Simulation summary

r²SCAN, from the Fermi surface run on alpha-Ti [P63/mmc] finished: mean plasma energy ħω_p = 3.97 eV [experimental value: plasma energy 2.52 eV (Drude fit by eye to infrared optical constants)]
r²SCAN+rVV10, from the Fermi surface run on Pd2In3 [P-3m1] finished: mean plasma energy ħω_p = 5.82 eV
r²SCAN+rVV10, from the Fermi surface run on monoclinic Ge₂SbTe₄ [C2/m] finished: mean plasma energy ħω_p = 2.96 eV
r²SCAN, from the Fermi surface run on hexagonal ZrNiIn [P6̄2m] finished: mean plasma energy ħω_p = 2.56 eV
r²SCAN, from the Fermi surface run on FeSn2 [I4/mcm] finished: mean plasma energy ħω_p = 2.79 eV
r²SCAN, from the Fermi surface run on orthorhombic YCuSi₂ [Cmcm] finished: mean plasma energy ħω_p = 3.74 eV
r²SCAN, from the Fermi surface run on Y3MgC [Pm-3m] finished: mean plasma energy ħω_p = 2.11 eV
r²SCAN+rVV10, from the Fermi surface run on rhombohedral Sc₃SbTe₂ [R3̄m] finished: mean plasma energy ħω_p = 3.21 eV